Calculated properties

[PBE+D3] Cs2Au2Br5F (Fmm2): mean atomic volume = 33.2 Å³/atom
[MACE-MPA-0 (machine-learned potential)] FeSi-type RuSi (P213): mean atomic volume = 13.2 Å³/atom
[MACE-MPA-0 (machine-learned potential)] rhombohedral ordered In0.5GaAl0.5O3 (R3, no. 146), -3% uniaxial strain along [1-100]: mean atomic volume = 10.3 Å³/atom
[GGA-PBEsol] monoclinic GePdPt3Si3 (Pm, no. 6): mean atomic volume = 15.1 Å³/atom
[GGA-PBE] rock-salt HfN (Fm-3m): mean atomic volume = 11.6 Å³/atom [experiment: volume = 11.53 Å³/atom (diffraction)]
[rigid-ion Morse (force field)] monoclinic ordered Mg0.5Zn0.5O (Cm, no. 8): mean atomic volume = 11.8 Å³/atom
[GGA-PBE] CuInSn (I4mm), at 2 GPa: mean atomic volume = 20.8 Å³/atom
[PET-OMat-S (machine-learned potential)] orthorhombic BCo (Cmcm, no. 63), +2.4% uniaxial strain along [100]: mean atomic volume = 7.9 Å³/atom [experiment: unstrained BCo (Pnma): volume = 7.86 Å³/atom (diffraction)]
[GGA-PBE] tetragonal Ga5In5La2Ni (I-4m2, no. 119), -1.6% biaxial strain in the (001) plane: mean atomic volume = 23.4 Å³/atom
[revPBE] monoclinic CoGeNiSi (P21/m, no. 11), +1% biaxial strain in the (010) plane: mean atomic volume = 13.0 Å³/atom
[PET-OMat-S (machine-learned potential)] cubic CuGaPt (F-43m, no. 216): mean atomic volume = 16.2 Å³/atom
[WC] delafossite AlCuO2 (R-3m, no. 166): mean atomic volume = 9.9 Å³/atom [experiment: volume = 10.04 Å³/atom (diffraction)]